DFT results

PdIn2GeTe5 [P21]; r2SCAN+rVV10; atomic volume 31.5 Å³/atom
triclinic Ge₃MoN₃ [P-1, no. 2]; r2SCAN; atomic volume 14.0 Å³/atom
MnCo2Al4 [R-3m], (01-12) surface; r2SCAN; work function Φ 4.15 eV
orthorhombic GeRu₂O₇ [C222₁, no. 20]; r2SCAN+rVV10; mass per unit volume 6.37 g/cc; energy above the convex hull of competing phases 0 meV per atom; E_coh 5.06 eV per atom; N(EF) 0.08 per eV per atom
monoclinic NaAgFe₂S₄ [P2₁, no. 4]; r2SCAN; formation energy -0.67 eV per atom
monoclinic RuIrO₅ [P2₁/c, no. 14]; r2SCAN+rVV10; mass per unit volume 8.28 g/cc; energy above the convex hull of competing phases 71 meV per atom; E_coh 4.98 eV per atom; N(EF) 0.45 per eV per atom
trigonal MnScInAlO₆ [P3m1, no. 156]; r2SCAN (remark: the magnetic order is undecided); max. atomic moment 3.07 μ_B; μ0M 0.00 T
tetragonal Cu₄FeS₄ [I-42m, no. 121]; r2SCAN; atomic volume 16.6 Å³/atom
trigonal Ga₂SbAs₃ [P3m1, no. 156]; r2SCAN+rVV10; atomic volume 23.5 Å³/atom
tetragonal ZrMn₂CoIr₄Ga₂ [P4/mmm, no. 123]; r2SCAN; formation energy -0.52 eV per atom
tetragonal Co₂GeS₄ [I-42m, no. 121]; HSE06; calculated bandgap 2.86 eV
Sr2LaScO5 [P21212]; r2SCAN; atomic volume 15.5 Å³/atom
cubic AlPO₄ [P-43m, no. 215]; a fit to the RPA's screening (on r2SCAN's bands); screening parameter μ 1.52 Å⁻¹
rhombohedral YWN₃ [R3c, no. 161]; r2SCAN; atomic volume 12.2 Å³/atom
cubic Sc₆Ni₈Pt₈Si₇ [Fm-3m, no. 225], (311) slab; r2SCAN; surface energy per unit area 1.95 J m⁻²
delafossite CuCrO₂; r2SCAN+U+rVV10; compression modulus 174 GPa [experiment: bulk modulus 156.7 GPa (powder, high-pressure X-ray diffraction)]
monoclinic NiTi₂NbN₅ [C2/m, no. 12]; HSE06; max. atomic moment 1.59 μ_B; μ0M 0.00 T; min(E_non-FM) − EFM -18 meV per magnetic atom
triclinic MgSc₂WO₄N₂ [P1, no. 1], (100) slab; r2SCAN; surface energy per unit area 1.54 J m⁻²
monoclinic GaSnTaO₆ [P2₁/c, no. 14]; r2SCAN+rVV10; formation energy -2.44 eV per atom
tetragonal Pd₂PtCuHg₂ [P4mm, no. 99]; r2SCAN; compression modulus 150 GPa
monoclinic AgAuIn₃AsTe₄ [C2, no. 5]; r2SCAN+rVV10; atomic volume 32.3 Å³/atom
Au2(O2)F6 [P-1]; r2SCAN+rVV10; formation energy -0.93 eV per atom
hexagonal Rb₃SeS₂ [P-62m, no. 189]; r2SCAN+rVV10; rigidity modulus 8 GPa; Young's modulus 21 GPa
triclinic LaMnAlO₄ [P1, no. 1]; r2SCAN+U; formation energy -3.17 eV per atom